DFT-LDA run on Co5PtSi3 (space group No. 38), on the lattice of PtPd5Si3 finished: calculated band gap = 0.00 eV
DFT-LDA run on CoCuPt (space group No. 156), +1.6% biaxial strain in the (0001) plane, other dimensions held finished: calculated band gap = 0.00 eV
rSCAN run on pyrochlore Sc2Si2O7 (space group Fd-3m), at 6 GPa finished: calculated band gap = 4.38 eV
r2SCAN+rVV10 run on Nb5Te4 (space group No. 87), on the lattice of Nb5Se4 finished: calculated band gap = 0.00 eV
r2SCAN+rVV10 run on Ba3ZrTi2O9 (space group Pmm2), at 1.5 GPa finished: calculated band gap = 2.55 eV
optB88-vdW run on WVSeTe3 (space group P3m1), +2.4% biaxial strain in the (0001) plane finished: calculated band gap = 0.00 eV
HSE06@PBE run on AlGaN3Sb (space group No. 9) finished: calculated band gap = 2.40 eV
PBE+D3(BJ) run on CuSiO3 (copper metasilicate) (space group No. 31), at 0.5 GPa finished: calculated band gap = 0.00 eV [experiment: CuSiO3 (dehydrated dioptase, R-3) at ambient pressure: band gap 3.52 eV (powder, 300 K, UV-VIS reflectance)]
SCAN run on Ba2O6TiZr (space group No. 123), +2% uniaxial strain along [110] finished: calculated band gap = 2.03 eV [experiment: unstrained Ba2O6TiZr (alloy, Pm-3m): band gap 3.3 eV (diffuse reflectance)]
GW (G0W0@PBE) run on O1-nickel dioxide (space group No. 164) finished: calculated band gap = 1.50 eV
DFT-LDA run on Pd3NiGe2Si2 (space group Pm) finished: calculated band gap = 0.00 eV
HSE06 hybrid DFT run on 4H-silicon carbide (space group No. 186), started as P63mc (form 1) finished: calculated band gap = 3.17 eV [experiment: band gap 3.1 eV (4H, 298 K)]
r2SCAN meta-GGA run on O4PV (space group No. 65), +2.4% biaxial strain in the (001) plane, other dimensions held finished: calculated band gap = 0.56 eV
r2SCAN meta-GGA run on Ba2O6OsTa (space group No. 123) finished: calculated band gap = 0.00 eV
GW (G0W0@PBE) run on ClO3Rb (space group No. 160) (remark: doubtful: the step to a band edge, which was taken from another method's bands, may not hold here) finished: calculated band gap = 8.64 eV
B3LYP run on Ca2HfS6Zr (space group No. 146), at 8 GPa finished: calculated band gap = 2.74 eV
PBE0 run on FeH6MgSr (space group No. 216) finished: calculated band gap = 4.46 eV
optB88-vdW run on Ba2ZrSnO6 (space group P4/mmm) finished: calculated band gap = 2.08 eV [experiment: BaZr0.5Sn0.5O3 (alloy, Pm-3m): band gap 4.2 eV (UV-vis diffuse reflectance at room temperature)]
HSE06@PBE run on LiNaO6Ta2 (space group No. 146), -4.5% uniaxial strain along [11-20], other dimensions held finished: calculated band gap = 5.24 eV
MS2 run on Cr2MoN4W (space group No. 156) finished: calculated band gap = 0.00 eV
GW (G0W0@PBE) run on zinc-blende ZnSe (space group F-43m) finished: calculated band gap = 2.11 eV [experiment: band gap 2.69 eV (bulk, UV-Vis absorption)]
r2SCAN meta-GGA run on AsAuF4 (space group No. 65), at 8 GPa (remark: doubtful: so small a gap may close between the k-points) finished: calculated band gap = 0.05 eV
GW (G0W0@PBE) run on cubic hafnium oxide (space group No. 225) finished: calculated band gap = 5.27 eV [experiment: HfO2 (phase not stated): band gap 5.65 eV (indirect)]
HSE06@PBE run on SnSe, sheet, on the lattice of GeSe finished: calculated band gap = 1.38 eV